Computed values

When the (10-10) surface of Cu2MgPtSc4 [R-3m, no. 166] (film 6.7 angstroms in thickness) is calculated with WC (remark: doubtful: it includes the strain energy of another functional's geometry), the specific surface energy is 1.62 J/m^2.
When the (1 0 1) surface of ordered Ta0.8Nb0.2Mo [P4/mmm, no. 123] (film 9.4 angstroms in thickness) is calculated with SevenNet-0 (machine-learned potential), the specific surface energy is 2.95 J/m^2.
We ran PBEsol+D3 on the (0 1 0) surface of Ag2CaF8Ge [Cmmm, no. 65] (film 11.4 angstroms in thickness) and found that its ionization potential is 6.33 eV.
When the neutral point defect Vac_P in AlGa3PSb3 [Pmm2, no. 25] (vs. pure elements, 32 atoms/cell) is calculated with HSE06 (remark: doubtful: it includes the strain energy of another functional's geometry), the ΔE_f is 3.60 eV.
We ran PBEsol on Cu3Pd3Pt [R-3, no. 148] and found that its DOS near E_F (about ±0.4 eV) is 0.932 states/eV per atom, its Hill shear modulus is 57.93 GPa, its Hill-averaged Young's modulus is 158.4 GPa, its elastic stiffness constant C11 is 302.1 GPa, its elastic stiffness constant C12 is 161.3 GPa and its elastic stiffness constant C13 is 134.4 GPa.
When B3Os2 [P63/mmc, no. 194] is calculated with BEEF-vdW, the DOS near E_F (about ±0.2 eV) is 0.163 states/eV per atom.
We ran PET-OMat-S (machine-learned potential) on the (11-20) surface of CTi2V [P63/mmc, no. 194] (film 5.9 angstroms in thickness) and found that its specific surface energy is 2.03 J/m^2.
When the (1 0 0) surface of CaCoRuSi2 [I-4m2, no. 119] (film 6.0 angstroms in thickness) is calculated with MS-B86bl, the DOS near E_F (about ±0.2 eV) is 0.704 states/eV per atom.
When a sheet of MgTe [R-3m] (3 layers) is calculated with GW (G0W0 from r2SCAN), the calculated minimum vertical band gap is 4.287 eV. Experimentally, bulk MgTe (F-43m) has a band gap of 3.6 eV.
When Mo2O7Y2 [I41/amd, no. 141] is calculated with PBEsol, the DOS near E_F (about ±0.4 eV) is 0.310 states/eV per atom, the spin polarization near the Fermi level is 81.55 % and the largest local magnetic moment (spin contribution) is 1.246 μ_B.
When the point defect Li_Ag (site 3 of 3) in Ag4Al3Ca2Zn [P-4m2, no. 115] (1-in-16 replacement) is calculated with PET-MAD-S 1.6 (machine-learned potential), the energy of substitution is 0.54 eV.
We ran PBEsol on Mg4MnSTe4 [I-4, no. 82] and found that its E_form is -0.75 eV atom⁻¹.
When orthorhombic BaGeO3 is calculated with HSE06, the mean atomic volume is 17.1 Å3/atom.
We ran MS-B86bl on O5TaV [Pnma, no. 62] (remark: doubtful: it includes the strain energy of another functional's geometry) and found that its E_form is -2.50 eV atom⁻¹.
When the (1 0 0) surface of AuMnO3 [P21/m, no. 11] (film 8.9 angstroms in thickness) is calculated with PBEsol (remark: not the ground state), the largest local magnetic moment (spin contribution) is 3.128 μ_B.
We ran PET-OMat-S+D3(BJ) (machine-learned potential) on Mg4ZnCd3Te8 [C2] and found that its transverse elastic wave velocity in the polycrystal is 1.612 km/s and its Debye characteristic temperature from elastic data is 168.4 K.
We ran vdW-DF-cx on the neutral point defect H_i in Br4InOTa [P1, no. 1] (28-site supercell) and found that its calculated largest E_g near the Fermi energy is 0.833 eV and its calculated HOMO-LUMO energy gap ΔE_HL is 0.000 eV.
When neutral interstitial vanadium in Mo3Te8V [Pmm2, no. 25] (24-site supercell) is calculated with HSE12 (remark: doubtful), the total spin moment per cell is 1.024 μ_B and the largest local magnetic moment (spin contribution) is 1.920 μ_B.
We ran PET-OMat-S (machine-learned potential) on the point defect Nb_Hf in ordered Hf0.5Zr1.5N [Cmmm, no. 65] (1-in-4 replacement) and found that its energy of substitution is 0.57 eV.
We ran rev-vdW-DF2 on PdSiSe3 [C2/m] and found that its median optical transition energy E_med is 3.269 eV and its direction-averaged hole mass m_h (harmonic mean) is 1.359 m0.
We ran HSE06 on the (11-20) surface of Ni5Pd [P-6m2, no. 187] (film 5.1 angstroms in thickness) and found that its net magnetic moment μ is 0.81 μ_B/atom.
When BaIrO6Pd [P312, no. 149] is calculated with r2SCAN, the calculated energy gap is 0.28 eV.
We ran HSE06 on the neutral point defect Vac_Pd in Au7Pd [Fm-3m, no. 225] (32-atom simulation cell, Pd-rich chemical potentials) (remark: doubtful: it includes the strain energy of another functional's geometry) and found that its ΔE_f is 1.19 eV.
When the (0 1 0) surface of ordered Mg0.25Zn0.75S [Cm, no. 8] (film 7.7 angstroms in thickness) is calculated with HSE06, the calculated minimum vertical band gap is 3.925 eV. When Mg0.25Zn0.75S (alloy, P63mc) is measured, the band gap is 3.95 eV (film, 300 K, optical transmission).
When Mn8Nb2TiZr [P3m1, no. 156] is calculated with MACE-MPA-0 (machine-learned potential), the bulk modulus K is 174 GPa.
We ran r2SCAN on the neutral point defect Vac_Ir (site 2 of 2) in Ir2Ni [Pnma, no. 62] (24-site supercell) and found that its mean outward NN displacement Δr around the defect is -0.041 Å and its maximum host-atom displacement is 0.092 Å.
When Mg8Bi [I4/mmm] is calculated with optB86b-vdW (remark: doubtful: it includes the strain energy of another functional's geometry), the E_form is -0.04 eV atom⁻¹.
We ran LDA on Co4HfNi4Zn4Zr3 [P-43m, no. 215] (remark: doubtful: it includes the strain energy of another functional's geometry) and found that its ZrCoNiZn–HfCoNiZn mixing energy (F-43m endmembers as reference) is 0.242 meV/atom.
We ran HSE06 on the (10-10) surface of Hf3Zr3GaSb2 [P-62m] (13.0 Å film) (remark: doubtful: it includes the strain energy of another functional's geometry) and found that its specific surface energy is 1.83 J/m^2.
We ran PBEsol+DMFT on Ni2CuAl [I4/mmm] and found that its largest persistent d-electron local moment in the paramagnet is 0.023 μ_B and its maximum instantaneous local moment of a d shell is 0.956 μ_B.
When the (1 0 0) surface of Na2PS4Tl [I-42m, no. 121] (film 3.5 angstroms in thickness) is calculated with r2SCAN, the specific surface energy is 0.34 J/m^2.
We ran HISS on SnSSe [C2/c] and found that its calculated minimum vertical band gap is 2.220 eV.